First-principles data

La4Th (space group I4/m) by r²SCAN => average volume per atom 35.5 Å^3/atom
GaSiS (space group R-3m) by r²SCAN => average volume per atom 22.0 Å^3/atom
CsAgZnTe2 (space group Cmme) by r²SCAN+rVV10 => average volume per atom 31.3 Å^3/atom
La2YbRh2 (space group Cmmm) by r²SCAN => average volume per atom 26.6 Å^3/atom
NaLi3S2 (space group P4/nmm) by r²SCAN+rVV10 => average volume per atom 16.2 Å^3/atom
Th3Sb4 (space group I-43d) by HSE06 => average volume per atom 29.8 Å^3/atom; vs lab value: volume 29.51 Å³/atom (diffraction)
Hf2PbH2 (space group P-3m1) by rev-vdW-DF2 => average volume per atom 14.9 Å^3/atom
YPt2In7 (space group I4/mmm) by r²SCAN => average volume per atom 22.9 Å^3/atom
AlTiO3 (space group R32), no spin by r²SCAN => average volume per atom 9.4 Å^3/atom
Rb4BaSrAg2 (space group R3m) by r²SCAN+rVV10 => average volume per atom 62.1 Å^3/atom
Ca2RhH6 (space group I4/mmm) by r²SCAN => average volume per atom 9.7 Å^3/atom
ordered In0.5Al0.5P (space group Pna2_1) by r²SCAN => average volume per atom 22.9 Å^3/atom
ZrCuSn (space group F-43m) by PBE => average volume per atom 20.2 Å^3/atom
TeOF2 (space group P212121) by r²SCAN+rVV10 => average volume per atom 14.6 Å^3/atom; vs lab value: TeOF2 (P21): volume 15.07 Å³/atom (diffraction)
SnPO3 (space group P2_1/c) by r²SCAN => average volume per atom 20.7 Å^3/atom
Ti36Al20N21 (space group P3m1) by r²SCAN => average volume per atom 12.8 Å^3/atom